Calculated properties

## orthorhombic Au2K2Te4Ti [I222, no. 23]
r²SCAN+rVV10 results
calculated energy gap: 0.8 eV

## Ti12GeW2O32 [C2]
r²SCAN+rVV10 results
calculated energy gap: 1.4 eV

## trigonal As2CoO6 [P-31m, no. 162]
r²SCAN+U results
calculated energy gap: 3.2 eV

## orthorhombic Mg17Sb4Te11 [Imm2, no. 44]
HSE06 hybrid DFT results
calculated energy gap: 2.5 eV

## Mg31Zn8RuO40 [P4/m]
HSE06 hybrid DFT results
calculated energy gap: 2.2 eV

## trigonal BiIr2O6 [P-31m, no. 162]
r2SCAN meta-GGA results
calculated energy gap: 0.3 eV

## MnAuSe2 [P63/mmc]
r2SCAN meta-GGA results
calculated energy gap: 0.0 eV

## W2Se3S [P63/mmc]
HSE06 hybrid DFT results
calculated energy gap: 1.5 eV

## rhombohedral Al4N5Sc [R3m, no. 160]
HSE06 hybrid DFT results
calculated energy gap: 4.5 eV
experiment: Al0.8Sc0.2N (alloy, P63mc): band gap 5.0 eV (film, absorption edge from spectroscopic ellipsometry)

## rhombohedral Bi12Ca16NbS20Sc15 [R3m, no. 160]
HSE06 hybrid DFT results
calculated energy gap: 0.0 eV

## monoclinic As2Ca3CdS2Zn [P21/m, no. 11]
DD-RSH-CAM with spin-orbit coupling results
calculated energy gap: 1.9 eV

## orthorhombic I3InZn [Pmma, no. 51]
r²SCAN+rVV10 results
calculated energy gap: 1.9 eV